Computed values

[r²SCAN] Al₃InN₄ (No. 8): volume = 12 Å³/atom
[PBE] Mn₂SeTe (No. 166), [11-20]–[1-100] shear strain: +3.6%: largest spin moment on one atom = 4.129 μB
[PBE] Ni₂Nb₈SiSb (No. 89): density of states within about 0.4 eV of the Fermi level = 0.877 states/eV per atom
[PBE] PbHfSe₂Te₂, atomically thin sheet, in the HfSnSe₂Te₂ lattice: density of states within about 0.2 eV of the Fermi level = 0.392 states/eV per atom
[vdW-DF-cx] WTaS2Te2, sheet: density of states within about 0.2 eV of the Fermi level = 0.599 states/eV per atom
[r²SCAN] Ag₂Y (No. 139), [110]–[001] shear strain: +0.75%: density of states within about 0.2 eV of the Fermi level = 0.384 states/eV per atom, mean Fermi velocity = 6.024 10⁵ m/s, energy relative to the unstrained cell = 0.111 meV/atom, shear stress = 0.230 GPa
[PBEsol] Y3Ge6N11 (P4bm), +1.5% biaxial strain in the (001) plane, other dimensions held: theoretical smallest direct gap = 2.676 eV
[SevenNet-0 (machine-learned potential)] 6H-GeC (P63mc), started as P63mc: energy relative to the P3m1 structure = -0.59 meV/atom
[PBE0@PBE] SnAl₂BaO₆ (No. 146): theoretical band gap = 4.0 eV
[PBE] MoIrO₅ (No. 38): volume = 13 Å³/atom
[revPBE] ScY₂BN₄ (No. 8): hole mass (harmonic mean over directions) = 1.762 m_e
[r²SCAN] spinel silicon nitride, at 15 gigapascals: enthalpy relative to the P63/m structure = -23.96 meV/atom
[PBEsol] WSiC₂ (No. 156), biaxially strained by -0.5% in the (0001) plane: volume = 11 Å³/atom
[PBEsol] AgNaCl₂ (No. 123): theoretical smallest direct gap = 3.280 eV
[PBE] LiNbO3-type magnesium metasilicate: static dielectric constant = 14; vs experiment: MgSiO3 (phase not stated): static permittivity 6 (ceramic, at 1 MHz)
[PBE] Ru₂LaCaO₆ (No. 225): net magnetic moment = 0.3 μB/atom
[r²SCAN] ZrTi4N5 (C2/m), -3% uniaxial strain along [010], other dimensions held: density of states within about 0.2 eV of the Fermi level = 0.376 states/eV per atom
[SevenNet-0 (machine-learned potential)] cubic germanium telluride (No. 225): volume = 27 Å³/atom; vs experiment: volume 27.16 Å³/atom (diffraction)
[PBEsol] Zr3GeO8 (Amm2), on the lattice of Zr3HfO8 (remark: doubtful): hole mass (harmonic mean over directions) = 2.529 m_e
[LDA] Al₃AsSb₂ (No. 44), biaxially strained by +0.8% in the (001) plane: longest distance from Sb to its first shell of neighbours = 2.661 Å, strain normal to the (001) plane = -0.832 %
[PBE] SnZrPb₂O₆ (No. 123): theoretical band gap = 2.3 eV
[r²SCAN] GaBSb₂ (No. 160), at 3 gigapascals: density of states within about 0.2 eV of the Fermi level = 0.030 states/eV per atom
[PBEsol] monoclinic AlGaO₃, biaxially strained by -0.75% in the (001) plane: volume = 10 Å³/atom
[PBE] CoFeO₂ (No. 164): net magnetic moment = 1.7 μB/atom